First-principles data

Experiment gives Mg2SiO4 (Pnma) a band gap of 8.7 eV (forsterite, 300 K, normal-incidence specular reflectance). HSE06 hybrid DFT predicts that forsterite (Mg2SiO4) (space group Pnma) (on the r2SCAN structure) has a calculated VBM–CBM gap of 6.7 eV.
In experiments on TiAg2Cs2S4 (P42/mcm), the band gap is 2.44 eV (optical absorption). HSE06 with spin-orbit coupling predicts that TiAg2Cs2S4 (space group P42/mcm) (at the r2SCAN+rVV10 geometry) has a calculated VBM–CBM gap of 2.4 eV.
In experiments on AgInS2 (I-42d), the band gap is 1.87 eV (chalcopyrite, direct). LAK gives chalcopyrite AgInS2 (space group I-42d) a calculated minimum vertical gap between the valence and conduction bands of 1.17 eV.
HSE06+D3 predicts that K2HgC4N4 (space group Fd-3m) has a calculated minimum vertical gap between the valence and conduction bands of 7.56 eV.
Experimentally, TaRh3 (Pm-3m) has a = 3.86 Å (L1_2). HSE06 hybrid DFT gives L12 TaRh3 (space group Pm-3m) a unit cell dimension a of 3.848 Å.
PBE0 predicts that perovskite KCuF3 (space group I4/mcm) has a calculated VBM–CBM gap of 5.4 eV.
In experiments on CeO2 (Fm-3m), the zone-centre LO phonon is 597 cm⁻¹ (fluorite). r2SCANh gives cubic CeO2 a maximum Gamma-point phonon wavenumber with the LO-TO correction of 570 cm⁻¹ and a LO(Γ) frequency of 570 cm⁻¹.
In the lab, NiSi (Pnma) shows a = 5.175, b = 3.332, c = 5.609 Å (diffraction, on the paper's own axes). optB88-vdW predicts that MnP-type NiSi (space group Pnma) has a unit cell dimension a of 5.184 Å, a b lattice parameter of 3.379 Å and a c-axis length of 5.635 Å.